At the DFT-PBE level, MnSnSe3 in R3 (-2% strain applied along the [0001] axis) shows a lattice constant a of 6.802 Å, a lattice constant c of 18.34 Å, a density of 5.568 g/cm³, a mean distance to the nearest neighbour of 2.586 Å, a shortest distance from Sn to its first shell of neighbours of 2.792 Å and a longest distance from Sn to its first shell of neighbours of 2.886 Å.

At the DFT-PBEsol level, Sn2CGe in Pmm2 shows a lattice constant a of 3.248 Å, a lattice constant b of 4.308 Å, a lattice constant c of 6.055 Å, a density of 6.312 g/cm³, a mean distance to the nearest neighbour of 2.231 Å and a shortest distance from C to its first shell of neighbours of 1.978 Å.

According to DFT-PBE, Si7C3Ge4 in R3m (biaxial ε∥ = -3%, (0001) plane) has a lattice constant a of 3.459 Å, a lattice constant c of 63.93 Å, a density of 3.935 g/cm³, a mean distance to the nearest neighbour of 2.105 Å, a shortest distance from Ge to its first shell of neighbours of 2.284 Å and a longest distance from Ge to its first shell of neighbours of 2.403 Å.

According to DFT-PBE, GaAlAsBi in Pmm2 has a lattice constant a of 4.290 Å, a lattice constant b of 4.306 Å, a lattice constant c of 6.115 Å, a density of 5.596 g/cm³ and a mean distance to the nearest neighbour of 2.593 Å.

According to DFT-r2SCAN, SnWO5 in Pmc2_1 (+1% strain applied along the [001] axis) has a lattice constant a of 3.436 Å, a lattice constant b of 11.80 Å, a lattice constant c of 5.490 Å, a density of 5.706 g/cm³, a mean distance to the nearest neighbour of 1.844 Å and a shortest distance from O to its first shell of neighbours of 1.707 Å.

At the DFT-PBEsol level, TiNbGe2Si2 in F222 (+1% strain applied along the [010] axis) shows a lattice constant a of 4.883 Å, a lattice constant b of 8.514 Å, a lattice constant c of 8.661 Å, a density of 6.312 g/cm³, a mean distance to the nearest neighbour of 2.571 Å and a shortest distance from Ge to its first shell of neighbours of 2.555 Å.

According to PBE+D3(BJ), Sn4GeS5Se5 in P3m1 (biaxial ε∥ = -1.5%, (0001) plane) has a lattice constant a of 3.649 Å, a lattice constant c of 29.79 Å, a density of 5.329 g/cm³, a mean distance to the nearest neighbour of 2.600 Å, a shortest distance from S to its first shell of neighbours of 2.498 Å and a longest distance from S to its first shell of neighbours of 2.582 Å.

According to PBE+D3(BJ), W4Se7Te in P3m1 (biaxial ε∥ = +1%, (0001) plane) has a lattice constant a of 3.340 Å, a lattice constant c of 25.72 Å, a density of 9.461 g/cm³, a mean distance to the nearest neighbour of 2.559 Å, a shortest distance from W to its first shell of neighbours of 2.539 Å and a longest distance from W to its first shell of neighbours of 2.711 Å.

According to DFT-r2SCAN, SnZnSeTe in Pm has a lattice constant a of 4.522 Å, a lattice constant b of 4.230 Å, a lattice constant c of 6.493 Å, a density of 5.322 g/cm³, a mean distance to the nearest neighbour of 2.540 Å and a β of the conventional cell of 101.1 °.

At the DFT-PBE level, HfZrN2 in P-6m2 (biaxial ε∥ = -1.5%, (0001) plane) shows a lattice constant a of 3.125 Å, a lattice constant c of 16.54 Å, a density of 10.60 g/cm³, a mean distance to the nearest neighbour of 2.263 Å, a shortest distance from Zr to its first shell of neighbours of 2.271 Å and a longest distance from Zr to its first shell of neighbours of 2.289 Å.

According to DFT-PBEsol, Fe2Ni in I4/mmm has a lattice constant a of 2.442 Å, a lattice constant c of 10.94 Å, a density of 8.673 g/cm³ and a mean distance to the nearest neighbour of 2.442 Å.

According to PBE+U, TmEuHg2Sn in P42/mnm has a lattice constant a of 8.092 Å and a lattice constant c of 8.449 Å.

At the DFT-PBEsol level, Ag3Cu3Ga2 in P-6m2 shows a lattice constant a of 5.521 Å, a lattice constant c of 4.359 Å, a density of 9.432 g/cm³ and a mean distance to the nearest neighbour of 2.675 Å.

According to DFT-PBEsol, In2GaAlSbAs3 in Pmm2 (+1% strain applied along the [010] axis) has a lattice constant a of 4.238 Å, a lattice constant b of 8.539 Å, a lattice constant c of 5.942 Å, a density of 5.196 g/cm³, a mean distance to the nearest neighbour of 2.547 Å and a shortest distance from Sb to its first shell of neighbours of 2.613 Å.

According to DFT-PBE, GeSiO4 in P6_3 (biaxial ε∥ = -1.5%, (0001) plane) has a lattice constant a of 5.054 Å, a lattice constant c of 8.991 Å, a density of 2.750 g/cm³, a mean distance to the nearest neighbour of 1.645 Å, a shortest distance from Si to its first shell of neighbours of 1.615 Å and a longest distance from Si to its first shell of neighbours of 1.635 Å.

According to DFT-r2SCAN, Mo3Ir in Pm-3n has a lattice constant a of 4.974 Å, a density of 12.96 g/cm³, a mean distance to the nearest neighbour of 2.560 Å, a shortest distance from Ir to its first shell of neighbours of 2.781 Å and a longest distance from Ir to its first shell of neighbours of 2.781 Å. Experimentally, Mo3Ir (Pm-3n) has a = 4.97 Å (experimental value quoted from ICSD 600761).

At the DFT-PBEsol level, Ta3Nb4N7 in C2/m (at a pressure of 1.5 GPa) shows a lattice constant a of 13.37 Å, a lattice constant b of 3.087 Å, a lattice constant c of 7.663 Å, a density of 11.47 g/cm³, a mean distance to the nearest neighbour of 2.161 Å and a shortest distance from Ta to its first shell of neighbours of 2.146 Å.

According to DFT-r2SCAN, Ag2CdHgAs2S6 in P1 has a lattice constant a of 6.594 Å, a lattice constant b of 6.595 Å, a lattice constant c of 7.802 Å, a density of 5.325 g/cm³ and a mean distance to the nearest neighbour of 2.349 Å.

According to DFT-PBE, 2H-AlN has a lattice constant a of 3.130 Å, a lattice constant c of 5.018 Å, a density of 3.198 g/cm³, a mean distance to the nearest neighbour of 1.902 Å and a shortest distance from Al to another atom of 1.902 Å. In the lab, AlN (P63mc) shows a = 3.112 Å (wurtzite, 300 K) and a density of 3.3 g/cm³ (ceramic, 99% purity).

At the DFT-PBEsol level, Ba2F2ClI in P4mm (+0.5% strain applied along the [110] axis) shows a lattice constant a of 4.416 Å, a lattice constant c of 8.062 Å, a density of 5.017 g/cm³, a mean distance to the nearest neighbour of 2.868 Å, a shortest distance from I to its first shell of neighbours of 3.530 Å and a longest distance from I to its first shell of neighbours of 4.524 Å.

According to DFT-PBEsol, tetragonal HfO2 (biaxial ε∥ = +0.5%, (001) plane) has a lattice constant a of 3.570 Å, a lattice constant c of 5.121 Å, a density of 10.71 g/cm³, a mean distance to the nearest neighbour of 2.062 Å, a shortest distance from Hf to its first shell of neighbours of 2.062 Å and a longest distance from Hf to its first shell of neighbours of 2.062 Å. As measured, unstrained HfO2 (tetragonal, P42/nmc) has a density of 10.1 g/cm³.

According to PBE+D3(BJ), SnPtS2Se2 in Pm (-2.4% strain applied along the [010] axis) has a lattice constant a of 6.449 Å, a lattice constant b of 3.620 Å, a lattice constant c of 10.97 Å, a density of 6.947 g/cm³, a mean distance to the nearest neighbour of 2.529 Å and a shortest distance from S to its first shell of neighbours of 2.418 Å.

According to DFT-PBEsol, TiV2NbO8 in Pm (+3% strain applied along the [001] axis) has a lattice constant a of 5.762 Å, a lattice constant b of 3.819 Å, a lattice constant c of 9.022 Å, a density of 3.100 g/cm³, a mean distance to the nearest neighbour of 1.846 Å and a shortest distance from Nb to its first shell of neighbours of 1.839 Å.

According to DFT-PBE, WMoCuAl5 in P4/mmm (-0.8% biaxial strain in the (001) plane) has a lattice constant a of 3.744 Å, a lattice constant c of 8.313 Å, a density of 6.813 g/cm³, a mean distance to the nearest neighbour of 2.648 Å, a shortest distance from W to its first shell of neighbours of 2.648 Å and a longest distance from W to its first shell of neighbours of 2.729 Å.